Calculated properties

crystal; symmetry; system; theory; result; lab value
NaIO3; Pnma; -; DFT-r2SCAN; electronic permittivity by r2SCAN 3.21; -
BaPtSb; No. 194; -; isotropic Eliashberg theory in PBEsol; superconducting temperature by isotropic Eliashberg theory 3.6 K; BaPtSb (P-6m2): superconducting temperature = 1.64 K (by heat capacity, on single crystals)
NaInS2; No. 166; -; DFT-r2SCAN; net moment 0.00 μB/atom; -
HgBr2; No. 122; -; r2SCAN+rVV10; volume 32.3 Å³/atom; HgBr2 (Cmc21): volume = 32.73 Å³/atom (diffraction)
LiLuMgN2; No. 156; -; Boltzmann equation in r2SCAN; "share of the lattice thermal conductivity that is tunnelling between modes at 300 K by the Boltzmann equation in r2SCAN 4 %; mean lattice thermal conductivity in r2SCAN at 300 K 8.7 W/(m K); ratio of the best direction's lattice thermal conductivity to the worst's at 300 K by the Boltzmann equation in r2SCAN 2.86; lattice thermal conductivity in its worst direction at 300 K by the Boltzmann equation in r2SCAN 3.87 W/(m K); mean width of the phonons, as a share of their frequency, at 300 K by the Boltzmann equation in r2SCAN 1.5 %"; -
ordered Na0.5Li0.5SbTe2; No. 166; -; DFT-r2SCAN; net moment 0.00 μB/atom; -
Ra2TiO4; No. 33; -; DFT-r2SCAN; net moment 0.00 μB/atom; -
PdAl2; No. 225; -; DFT-r2SCAN; "density 5.18 g/cm³; energy above competing phases 39 meV/atom; cohesive energy 4.39 eV/atom; states at Fermi level 0.37 per eV per atom"; -
LiRaF3; No. 194; -; r2SCAN+rVV10; "density 7.24 g/cm³; energy above competing phases 6 meV/atom; cohesive energy 4.98 eV/atom"; -
TiPd2; No. 139; -; DFT-r2SCAN; "density 9.48 g/cm³; energy above competing phases -6 meV/atom; cohesive energy 4.94 eV/atom; states at Fermi level 0.65 per eV per atom"; -
orthorhombic SrZrO3; No. 62; -; DFT-r2SCAN; "electronic permittivity 4.25; lowest optical vibration at Γ 95 cm⁻¹; highest vibration at Γ, with the longitudinal shift 787 cm⁻¹; mean frequency of the polar vibrations 164 cm⁻¹"; -
Rb2NiF6; No. 225; -; DFT-r2SCAN; volume 16.5 Å³/atom; volume = 16.83 Å³/atom (diffraction)
RbCu2TaS4; No. 28; -; DFT-r2SCAN; net moment 0.00 μB/atom; -
rhombohedral KIO3; R3m; -; DFT-r2SCAN; "density 3.98 g/cm³; energy above competing phases 8 meV/atom; cohesive energy 3.11 eV/atom"; KIO3 (triclinic, P1): density = 3.89 g/cm³
CaMg2SbN; P4/mmm; -; DD-r2SCANH with spin-orbit coupling; excess of the least direct gap over the band gap by DD-r2SCANH 0.00 eV; -
CsGeI3; R3m; -; HSE06 with spin-orbit coupling; "spin splitting at the conduction edge in HSE06 13 meV; Rashba coefficient of the conduction edge in HSE06 0.59 eV Å; share of the conduction edge's spins on one axis in HSE06 50 %; overall share of the conduction edge's spins on one axis in HSE06 50 %; valley splitting of the valence edge in HSE06 0.000 meV; excess of the least direct gap over the band gap with spin-orbit coupling in HSE06 0.00 eV"; -
V3OsSi5; No. 5; -; the learned potential PET-OMATPES, at its own relaxed structure and not DFT's; "volume in a learned potential, at its own relaxed structure 12.84 Å³ per atom; formation energy in a learned potential, at its own relaxed structures -0.281 eV per atom; energy above rivals in a learned potential, at its own relaxed structures 239 meV per atom"; -
TiTaC2; No. 166; -; DFT-r2SCAN; resistivity at 300 K of a square wire 8 nm wide in r2SCAN 29.0 μΩ cm; -
CsScO2; No. 194; -; DFT-r2SCAN; calculated least direct gap 3.47 eV; -
CsAu3; No. 166; -; DFT-r2SCAN; energy of formation -0.27 eV/atom; -
antiperovskite La3InN; No. 221; -; PBEsol, at 300 K with vibrations; volume at 300 K with vibrations by PBEsol 26.20 Å³ per atom; volume = 26.96 Å³/atom (diffraction)
KNa2Cu3As2; No. 166; temperature: 600, bands: hse06, carriers: electrons, doping: 20; strained cells' stresses (r2SCAN); longitudinal modulus, as AMSET was given it 65 GPa; -
CaGa2As2; P63/mmc; -; r2SCAN+rVV10; "density-of-states mass of the electrons 0.525 mₑ; electron mass in the lightest direction 0.221 mₑ; electron mass in the heaviest direction 0.268 mₑ; electrons' distance to the next band at their edge 0.19 eV; density-of-states mass of the holes 0.181 mₑ; hole mass in the lightest direction 0.058 mₑ"; -
Si12O23; No. 1; -; DFT-r2SCAN; "density 2.28 g/cm³; energy above competing phases 37 meV/atom; cohesive energy 6.41 eV/atom"; -
PbZnGeO4; Cc; -; DFT-r2SCAN; "density 6.37 g/cm³; energy above competing phases 0 meV/atom; cohesive energy 4.44 eV/atom"; -
SrRu2O6; No. 162; -; DFT-r2SCAN; net moment 0.00 μB/atom; -
PaRe2; I41/amd; -; PBEsol, quasi-harmonic to first order; "mean linear thermal expansion at 300 K by PBEsol 4.6 10⁻⁶/K; mean Grüneisen parameter at 300 K by PBEsol 1.44; thermal expansion along a at 300 K by PBEsol -8.4 10⁻⁶/K; thermal expansion along b at 300 K by PBEsol -8.4 10⁻⁶/K; thermal expansion along c at 300 K by PBEsol 30.5 10⁻⁶/K"; -
BaTi3O6; C2/m; -; r2SCAN+rVV10; volume 14.3 Å³/atom; -
LuAlO3; R3c; -; HSE06, on the structure from r2SCAN; electronic permittivity in HSE06 3.70; -
BaRuP; No. 129; -; r2SCAN+rVV10; volume 26.9 Å³/atom; -
Co2Ge3Te3; No. 148; -; r2SCAN+rVV10; calculated band gap 0.44 eV; -
cubic Rb2KGaF6; -; -; DFT-r2SCAN; energy of formation -3.07 eV/atom; -